Simulation summary

According to DFT-PBE, β-titanium (under 2 GPa) has a density of states within about 0.2 eV of the Fermi level of 2.252 states/eV per atom, a mean Fermi velocity of 3.000 10⁵ m/s and an enthalpy relative to the P6/mmm structure of 116.8 meV/atom. According to rVV10, MoPI (P-6m2) (at 6 GPa) has a density of states within about 0.2 eV of the Fermi level of 0.575 states/eV per atom. When Cs (Im-3m) is measured, the volume is 111.66 Å³/atom (78 K, diffraction). According to revPBE, bcc cesium has a volume of 129 Å³/atom. In experiments on SiC (R3m), the volume is 10.33 Å³/atom (diffraction). At the DFT (LDA) level, rock-salt silicon carbide (Fm-3m) shows a volume of 8 Å³/atom.